Ag9Cu (space group P4/m, No. 83), -3% biaxial strain in the (100) plane | GFN1-xTB (tight binding) | ΔE vs. the undeformed cell 9.840 meV per atom | average in-plane stress (tensile positive) -2.890 GPa
CaNiO (space group P4_2/mmc, No. 131) | optB86b-vdW | formation energy -1.6 eV/atom
C3S8 (space group P-1), at 6 GPa | rVV10 | lowest zone-centre optic mode frequency (negative when imaginary) 61.44 1/cm
Zr3Ir2Cu (space group Cmmm, No. 65), -4.5% uniaxial strain along [001] | r²SCAN | longest Cu–X distance (X = first-shell neighbor) 2.838 Å | average transverse strain 2.184 %
K4Na2SbBi (space group P-6m2), -1.2% uniaxial strain along [1-100] | PBEsol | calculated minimum direct band gap 0.185 eV
Ag7Cu (space group Fm-3m, No. 225) | GFN1-xTB (tight binding) | volume per atom 18 Å³/atom
CsCl-type RhHf | PBEsol | electronic density of states near the Fermi level (within about 0.2 eV) 0.898 states/eV per atom | average band velocity magnitude at E_F 5.640 10⁵ m/s
HfSn4S8Se2 (space group C2/m, No. 12) | r2SCAN+D3(BJ) | effective mass of electrons 0.96 mₑ
In6AlSb7 (space group R3m, No. 160), +0.75% uniaxial strain along [1-100] | r²SCAN | lattice parameter along the a axis 4.623 Å | length of lattice vector c 78.69 Å | ρ_calc 5.390 g cm⁻³ | mean NN distance 2.802 Å | shortest center-to-vertex distance in the In coordination polyhedron 2.828 Å | longest In–X distance (X = first-shell neighbor) 2.849 Å
Zn3CuS4 (space group P-43m, No. 215), +1% uniaxial strain along [111] | SevenNet-0 (machine-learned potential) | volume per atom 20 Å³/atom
Cr3S4 (space group R-3, No. 148) | BEEF-vdW | calculated VBM–CBM gap 0.0 eV
BaPd2Zn (space group Pmmn, No. 59) | AM05 (remark: doubtful: it includes the strain energy of another functional's geometry) | formation energy -0.5 eV/atom
Ag2S3 (space group R-3m, No. 166) | HISS | calculated VBM–CBM gap 0.0 eV
Ca2PdIr3Ge2P2 (space group C2, No. 5) | PET-OMat-S (machine-learned potential) | volume per atom 17 Å³/atom
CaMnF6 (space group R-3, No. 148) | PBEsol+U | calculated VBM–CBM gap 3.1 eV
C7H7NO3Se (space group P-1, No. 2) | HSE06+D3 | ρ_calc 1.974 g cm⁻³ | mean NN distance 1.198 Å | lattice parameter along the a axis 6.275 Å | lattice parameter b 7.700 Å | length of lattice vector c 8.114 Å | average distance from the Se site to its first coordination shell 1.664 Å
UAl3 (space group Pm-3m) | r²SCAN (remark: not the ground state; doubtful) | average band velocity magnitude at E_F 3.959 10⁵ m/s
1:2 ordered perovskite barium magnesium tantalate, at 9 GPa | AM05 | calculated VBM–CBM gap 3.4 eV
RhSn2 (space group I4/mcm), -2% biaxial strain in the (110) plane | PBEsol | volume per atom 19 Å³/atom; vs experiment: unstrained RhSn2 (I4/mcm): volume = 19.25 Å³/atom (diffraction)
ordered CdS0.25Te0.75 (space group R3m, No. 160), on the lattice of Hg4STe3 | HSE06 | calculated VBM–CBM gap 1.1 eV
Ni5LiP (space group P4/mmm) | r2SCAN-L | electronic density of states near the Fermi level (within about 0.2 eV) 0.910 states/eV per atom | spin polarisation in the vicinity of the Fermi level -47.56 % | largest on-site spin moment 0.330 μB
ScAl3B2N6 (space group P3m1, No. 156), at 10 GPa | PET-MAD-S 1.6 (machine-learned potential) | volume per atom 9 Å³/atom
Ag2Cu2AlInGa2Se4Te4 (space group C2), +2% biaxial strain in the (100) plane | TPSSh | calculated VBM–CBM gap 0.9 eV
Y7LuC3N (space group R3m, No. 160), at 4.5 GPa | r2SCAN+SOC | electronic density of states near the Fermi level (within about 0.4 eV) 0.661 states/eV per atom